Task: estimate the r²SCAN+U result for Y2Cu2O5 (space group I41/amd).
Answer: mean atomic volume 13.5 Å^3/atom
When Y2Cu2O5 (Pna21) is measured, the volume is 13.07 Å³/atom (diffraction).

Q: What does r2SCAN meta-GGA give for LiLa2In3 (space group P6/mmm)?
A: The mean atomic volume is 27.9 Å^3/atom.

Task: estimate the r2SCAN meta-GGA result for SnIrZr₂ (space group P1̄) (spin polarization neglected).
Answer: mean atomic volume 21.0 Å^3/atom

Task: estimate the r²SCAN+D4 result for Nb2VSe6S3 (space group P21/m).
Answer: mean atomic volume 20.6 Å^3/atom

Q: What does r²SCAN+U give for Ti₃HfO₅ (space group Cc)?
A: The mean atomic volume is 11.4 Å^3/atom.

Task: estimate the r2SCAN meta-GGA result for Mn₂CsSbBr₂ (space group P6₃/mmc).
Answer: mean atomic volume 34.4 Å^3/atom

Task: estimate the r2SCAN meta-GGA result for InPd₂F₇ (space group C222₁).
Answer: mean atomic volume 14.1 Å^3/atom

Task: estimate the r2SCAN meta-GGA result for Ge3WN6 (space group P3m1).
Answer: mean atomic volume 11.8 Å^3/atom

Q: What does r²SCAN+D4 give for BiAlCdSe (space group P3m1)?
A: The mean atomic volume is 30.1 Å^3/atom.

Q: What does r²SCAN+rVV10 give for SiO₇N₂ (space group Fmmm)?
A: The mean atomic volume is 14.7 Å^3/atom.

Q: What does r²SCAN+rVV10 give for Sc₂Te₂S (space group Pbcn)?
A: The mean atomic volume is 26.3 Å^3/atom.

Q: What does r2SCAN meta-GGA give for TcV₄O₈ (space group R3m)?
A: The mean atomic volume is 10.3 Å^3/atom.

Q: What does r2SCAN meta-GGA give for ZnRhYSi (space group Cmcm)?
A: The mean atomic volume is 18.1 Å^3/atom.

Q: What does r2SCAN meta-GGA give for WZrMgN₄ (space group P4₁22) (spin polarization neglected)?
A: The mean atomic volume is 12.1 Å^3/atom.

Task: estimate the r2SCAN meta-GGA result for Mn₃Sc₅Ca (space group P1̄).
Answer: mean atomic volume 23.1 Å^3/atom

Task: estimate the r2SCAN meta-GGA result for Sr2CoGaAsO3 (space group P4/nmm).
Answer: mean atomic volume 14.9 Å^3/atom

Task: estimate the r²SCANh result for La2TiNbO3N3 (space group R3).
Answer: mean atomic volume 12.8 Å^3/atom

Q: What does r2SCAN meta-GGA give for Cs₃Sb₃O₈ (space group P3̄m1)?
A: The mean atomic volume is 20.7 Å^3/atom.

Q: What does r2SCAN meta-GGA give for Ga₆Fe₂La (space group P4/mmm)?
A: The mean atomic volume is 16.9 Å^3/atom.

Task: estimate the r²SCAN+rVV10 result for Ni4Sb5Te9 (space group C2/m) (no spin).
Answer: mean atomic volume 25.3 Å^3/atom

Q: What does r²SCAN+rVV10 give for Cd₅TeSe₄ (space group Imm2)?
A: The mean atomic volume is 29.5 Å^3/atom.

Q: What does optB86b-vdW give for CO₂ (space group P2₁)?
A: The mean atomic volume is 11.1 Å^3/atom.
Measurements on CO2 (Pa-3) find a volume of 14.82 Å³/atom (150 K, diffraction).

Task: estimate the DFT (PBEsol) result for ZrTi3Mn8 (space group P3m1).
Answer: mean atomic volume 12.6 Å^3/atom

Q: What does r2SCAN meta-GGA give for HfGe₂N₄ (space group C2/m)?
A: The mean atomic volume is 12.2 Å^3/atom.